{"formula": "tetragonal ordered HgS0.75Se0.25", "sg": "I4/mmm, #139", "xc": "PET-MAD-S 1.6 (machine-learned potential)", "remark": "without LO-TO splitting", "highest phonon wavenumber at q = 0 (without LO–TO splitting) [1/cm]": 244}
{"formula": "tetragonal Sc-Ru-Ni compound Sc2RuNi", "sg": "P4/mmm, #123", "xc": "vdW-DF-cx", "remark": "without LO-TO splitting", "highest phonon wavenumber at q = 0 (without LO–TO splitting) [1/cm]": 326}
{"formula": "trigonal Se", "sg": "P3121", "xc": "rev-vdW-DF2", "remark": "without LO-TO splitting", "highest phonon wavenumber at q = 0 (without LO–TO splitting) [1/cm]": 203, "measured": "highest zone-centre phonon = 237 cm⁻¹ (Raman-active A1 mode)"}
{"formula": "tetragonal gold zinc aluminum telluride AuZn2AlTe4", "sg": "I-42m, #121", "xc": "PET-OMat-S (machine-learned potential)", "remark": "without LO-TO splitting", "highest phonon wavenumber at q = 0 (without LO–TO splitting) [1/cm]": 299}
{"formula": "hexagonal dicobalt silicide", "sg": "P-62m, #189", "case": "lattice parameters set to Pd2Si values", "xc": "SevenNet-0 (machine-learned potential)", "remark": "without LO-TO splitting", "highest phonon wavenumber at q = 0 (without LO–TO splitting) [1/cm]": 303}
{"formula": "Ni3ZnAl2", "sg": "P4/mmm", "xc": "PBEsol", "remark": "without LO-TO splitting", "highest phonon wavenumber at q = 0 (without LO–TO splitting) [1/cm]": 349}
{"formula": "hexagonal zirconium vanadium carbide ZrV2C", "sg": "P63/mmc, #194", "xc": "PET-OMat-S (machine-learned potential)", "remark": "without LO-TO splitting", "highest phonon wavenumber at q = 0 (without LO–TO splitting) [1/cm]": 652}
{"formula": "cubic zirconium manganese cobalt germanide ZrMnCoGe", "sg": "F-43m, #216", "case": "(001) in-plane biaxial strain of +3%, no out-of-plane cell relaxation", "xc": "r2SCAN", "remark": "without LO-TO splitting", "highest phonon wavenumber at q = 0 (without LO–TO splitting) [1/cm]": 245}
{"formula": "orthorhombic rubidium copper iodide Rb3CuI2", "sg": "Immm, #71", "case": "(001) biaxial strain, ε = +0.5%", "xc": "LDA+U", "remark": "without LO-TO splitting", "highest phonon wavenumber at q = 0 (without LO–TO splitting) [1/cm]": 93}
{"formula": "rhombohedral strontium gold germanide Sr2Au3Ge", "sg": "R-3m, #166", "xc": "HSE06", "remark": "without LO-TO splitting", "highest phonon wavenumber at q = 0 (without LO–TO splitting) [1/cm]": 144}
{"formula": "hexagonal C2 Si1 Zr1", "sg": "P63mc, #186", "xc": "PET-OMAD-S+D3(BJ) (machine-learned potential)", "remark": "without LO-TO splitting", "highest phonon wavenumber at q = 0 (without LO–TO splitting) [1/cm]": 833}
{"formula": "monoclinic Hg1 Na2 S3 Se1 Si1", "sg": "Cm, #8", "xc": "PBEsol", "remark": "without LO-TO splitting", "highest phonon wavenumber at q = 0 (without LO–TO splitting) [1/cm]": 533}
{"formula": "hexagonal ordered CaCuP0.5As0.5", "sg": "P-6m2, #187", "xc": "PBEsol", "remark": "without LO-TO splitting", "highest phonon wavenumber at q = 0 (without LO–TO splitting) [1/cm]": 279}
{"formula": "W2CuNi", "sg": "Pmm2", "xc": "SevenNet-l3i5 (machine-learned potential)", "remark": "without LO-TO splitting", "highest phonon wavenumber at q = 0 (without LO–TO splitting) [1/cm]": 248}
{"formula": "monoclinic Cu2 Ge1 Hg1 S2 Se2", "sg": "C2, #5", "xc": "PBEsol", "remark": "without LO-TO splitting", "highest phonon wavenumber at q = 0 (without LO–TO splitting) [1/cm]": 348}
{"formula": "Cs4AuCuAs2", "sg": "C2/m", "case": "at 2 GPa", "xc": "r2SCAN", "remark": "without LO-TO splitting", "highest phonon wavenumber at q = 0 (without LO–TO splitting) [1/cm]": 276}
{"formula": "cubic V-Ru-Ga compound VRu2Ga", "sg": "Fm-3m, #225", "xc": "r2SCAN", "remark": "without LO-TO splitting", "highest phonon wavenumber at q = 0 (without LO–TO splitting) [1/cm]": 252}
{"formula": "rhombohedral Bi4 Ga4 In1 P1", "sg": "R3m, #160", "case": "lattice parameters set to InGa4PSb4 values", "xc": "PET-OMat-S (machine-learned potential)", "remark": "without LO-TO splitting", "highest phonon wavenumber at q = 0 (without LO–TO splitting) [1/cm]": 310}
{"formula": "elpasolite Cs2NaLuBr6", "sg": "Fm-3m, #225", "xc": "PET-MAD-S 1.6+D3(BJ) (machine-learned potential)", "remark": "without LO-TO splitting", "highest phonon wavenumber at q = 0 (without LO–TO splitting) [1/cm]": 190}
{"formula": "Mg2Al2S3Te2", "sg": "P-3m1", "case": "-1.6% biaxial strain in the (0001) plane", "xc": "rVV10", "remark": "without LO-TO splitting", "highest phonon wavenumber at q = 0 (without LO–TO splitting) [1/cm]": 545}
{"formula": "Cr2S3Se", "sg": "P3m1", "xc": "r2SCAN+D3(BJ)", "remark": "without LO-TO splitting", "highest phonon wavenumber at q = 0 (without LO–TO splitting) [1/cm]": 513}
{"formula": "trigonal Cd5 Hg1 Se4 Te2", "sg": "P3m1, #156", "xc": "r2SCAN", "remark": "without LO-TO splitting", "highest phonon wavenumber at q = 0 (without LO–TO splitting) [1/cm]": 193}
{"formula": "orthorhombic potassium tin hydride KSnH", "sg": "Ama2, #40", "case": "(001) biaxial strain, ε = -1%", "xc": "LDA", "remark": "without LO-TO splitting", "highest phonon wavenumber at q = 0 (without LO–TO splitting) [1/cm]": 1487}
{"formula": "hexagonal Zr-Cu-Pd-Al compound Zr3CuPd2Al3", "sg": "P-62m, #189", "xc": "SevenNet-0 (machine-learned potential)", "remark": "doubtful: it relaxed to a cell whose proportions differ from the given one's by over 8%; without LO-TO splitting", "highest phonon wavenumber at q = 0 (without LO–TO splitting) [1/cm]": 267}
{"formula": "tetragonal Cs-Sr-Pb-Bi compound Cs2SrPbBi2", "sg": "P-4m2, #115", "xc": "r2SCAN", "remark": "without LO-TO splitting", "highest phonon wavenumber at q = 0 (without LO–TO splitting) [1/cm]": 124}
{"formula": "AlB2-type MgB2", "sg": "P6/mmm", "case": "+3% shear strain between [1-100] and [11-20]", "xc": "WC", "remark": "without LO-TO splitting", "highest phonon wavenumber at q = 0 (without LO–TO splitting) [1/cm]": 680}
{"formula": "RbBrF2", "sg": "P63/mmc", "case": "-2% biaxial strain in the (0001) plane", "xc": "HISS", "remark": "without LO-TO splitting", "highest phonon wavenumber at q = 0 (without LO–TO splitting) [1/cm]": 522}
{"formula": "tetragonal Co-Pd compound CoPd7", "sg": "I4/mmm, #139", "xc": "r2SCAN", "remark": "without LO-TO splitting", "highest phonon wavenumber at q = 0 (without LO–TO splitting) [1/cm]": 220}
{"formula": "cubic W-Ni compound WNi3", "sg": "Pm-3n, #223", "xc": "PBEsol", "remark": "without LO-TO splitting", "highest phonon wavenumber at q = 0 (without LO–TO splitting) [1/cm]": 421}
{"formula": "trigonal Cd2 Hg1 S1 Se2", "sg": "P3m1, #156", "xc": "r2SCAN", "remark": "without LO-TO splitting", "highest phonon wavenumber at q = 0 (without LO–TO splitting) [1/cm]": 254}
{"formula": "rhombohedral lanthanum gold oxide LaAuO2", "sg": "R-3m, #166", "xc": "PBEsol", "remark": "without LO-TO splitting", "highest phonon wavenumber at q = 0 (without LO–TO splitting) [1/cm]": 642}
{"formula": "trigonal calcium aluminum selenide Ca2Al2Se5", "sg": "P-3m1, #164", "xc": "HSE06+D3", "remark": "without LO-TO splitting", "highest phonon wavenumber at q = 0 (without LO–TO splitting) [1/cm]": 477}